DFT results

Task: estimate the DFT (PBEsol) result for CrRu5 [Cmmm] (remark: doubtful).
Answer: crystallographic density D_x 11.79 g/cc and lattice parameter b 11.23 Å

Q: What does r2SCAN meta-GGA give for Al4N3P [#215] (under biaxial strain of +1.5% in the (001) plane)?
A: The crystallographic density D_x is 2.946 g/cc, the ⟨d_NN⟩ is 1.999 Å, the shortest bond length from P to its first coordination sphere is 2.203 Å, the distance from P to its farthest first-shell neighbor is 2.203 Å and the perpendicular strain ε_⊥ along the (001) normal is -1.550 %.

Task: estimate the r2SCAN+D3(BJ) result for HfSnS2Te2 [P3m1].
Answer: crystallographic density D_x 6.391 g/cc, ⟨d_NN⟩ 2.732 Å, unit-cell parameter a 3.803 Å, unit-cell parameter c 12.79 Å and mean Hf-site bond distance (CN = 6) 2.852 Å

Task: estimate the DFT (PBEsol) result for In3P2As [#44].
Answer: crystallographic density D_x 5.076 g/cc, ⟨d_NN⟩ 2.557 Å, unit-cell parameter a 4.205 Å, lattice parameter b 12.61 Å, unit-cell parameter c 5.939 Å and mean In-site bond distance (CN = 4) 2.574 Å

Q: What does r2SCAN meta-GGA give for Zn3Ag3Al2 [P-62m]?
A: The crystallographic density D_x is 7.387 g/cc, the ⟨d_NN⟩ is 2.724 Å, the unit-cell parameter a is 7.303 Å, the unit-cell parameter c is 2.792 Å and the mean Zn-site bond distance (CN = 12) is 2.808 Å.

Q: What does HSE06 hybrid DFT give for Cu3VS3Se [#160]?
A: The crystallographic density D_x is 4.146 g/cc, the ⟨d_NN⟩ is 2.241 Å, the unit-cell parameter a is 7.868 Å, the unit-cell parameter c is 9.340 Å and the mean Cu-site bond distance (CN = 4) is 2.335 Å.

Q: What does r2SCAN meta-GGA give for Mg4SbAs7 [P1]?
A: The crystallographic density D_x is 3.692 g/cc, the ⟨d_NN⟩ is 2.496 Å, the unit-cell parameter a is 5.688 Å, the lattice parameter b is 5.695 Å, the unit-cell parameter c is 10.32 Å and the average distance from Sb to its 4 nearest neighbors is 2.708 Å.

Task: estimate the r2SCAN meta-GGA result for Heusler TiCu2In.
Answer: crystallographic density D_x 8.083 g/cc, ⟨d_NN⟩ 2.684 Å, unit-cell parameter a 6.198 Å and mean In-site bond distance (CN = 8) 2.684 Å
Measurements on it find a = 6.228 Å (X-ray diffraction).